Calculated properties

| Formula | Symmetry | Theory | Remark | Volume [Å³/atom] | experiment |
|---|---|---|---|---|---|
| monoclinic In₂Ga₄Te₃S₃ | #8 | PET-OMat-S+D3(BJ) (machine-learned potential) | - | 26.5 | - |
| Ca2PdAu | Cmmm | HSEsol | - | 22.3 | - |
| SrCa5SSe3Te2 | Cm | DFT-HSE06 | - | 28.7 | - |
| trigonal BaCaIrZn₆ | #156 | DFT-r2SCAN | - | 19.8 | - |
| monoclinic Pd₃NiSi₄ | #6 | DFT-PBEsol | - | 13.9 | - |
| monoclinic La₂CuPd₅Al | #8 | DFT-r2SCAN | - | 18.8 | - |
| orthorhombic Ru₆Co₆CuNi₃ | #42 | PET-OMat-S (machine-learned potential) | - | 12.1 | - |
| hexagonal Mg₂Ga | #194 | DFT-r2SCAN | - | 20.3 | Mg2Ga (P-62c): volume 20.15 Å³/atom (diffraction) |
| rhombohedral TiIr₂RhAl₄ | #166 | DFT-PBEsol | not the ground state | 13.8 | - |
| tetragonal LaAuAl₅Ga | #99 | DFT-PBEsol | - | 19.6 | - |
| Y4Au2InGa | C2/m | PET-MAD-S 1.6 (machine-learned potential) | - | 23.8 | - |
| triclinic In₁₂C₂P₃N | #1 | PET-MAD-S 1.6 (machine-learned potential) | - | 20.8 | - |